Computed values

Q: What does DFT (r2SCAN) give for NaRhCd3 (Cmmm)?
A: The net magnetic moment is 0.00 μB/atom.

Q: What does DFT (r2SCAN) give for Ag4HgGe2S7 (Cc)?
A: The net magnetic moment is 0.00 μB/atom.

Q: What does DFT (r2SCAN) give for Ba8Bi4O17 (Cm)?
A: The net magnetic moment is 0.00 μB/atom.

Q: What does DFT (r2SCAN) give for Sb2TeSe2 (C2/m)?
A: The net magnetic moment is 0.00 μB/atom.

Q: What does r2SCAN+U give for Pb3Fe2F12 (P-1)?
A: The net magnetic moment is 0.00 μB/atom.

Task: estimate the DFT (r2SCAN) result for CsCl-type ScCo.
Answer: net magnetic moment 0.00 μB/atom

Task: estimate the DFT (r2SCAN) result for scheelite-type LiBiF4.
Answer: net magnetic moment 0.00 μB/atom

Q: What does DFT (r2SCAN) give for rock-salt YN (Fm-3m)?
A: The net magnetic moment is 0.00 μB/atom.

Q: What does DFT (r2SCAN) give for LiCdPS4 (I-4)?
A: The net magnetic moment is 0.00 μB/atom.

Q: What does DFT (r2SCAN) give for Cu3Au-type CrPt3 (remark: the magnetic order is undecided)?
A: The net magnetic moment is 0.00 μB/atom.
Experimentally, CrPt3 (Pm-3m) has a net moment of 0.63 μB/atom (from the magnetisation, on an annealed alloy).

Task: estimate the r2SCAN+U+rVV10 result for orthorhombic CuGeO3.
Answer: net magnetic moment 0.00 μB/atom

Task: estimate the r2SCAN+U result for V4O5(PO4)2 (P1).
Answer: net magnetic moment 0.21 μB/atom

Task: estimate the r2SCAN+U result for trirutile V2WO6.
Answer: net magnetic moment 0.00 μB/atom

Q: What does hybrid DFT (HSE06) give for LiMn(CO3)2 (P-1)?
A: The net magnetic moment is 0.00 μB/atom.

Q: What does DFT (r2SCAN) give for Ca2Cu2Si (Immm)?
A: The net magnetic moment is 0.00 μB/atom.

Q: What does DFT (r2SCAN) give for Sr2OF2 (P-3m1)?
A: The net magnetic moment is 0.00 μB/atom.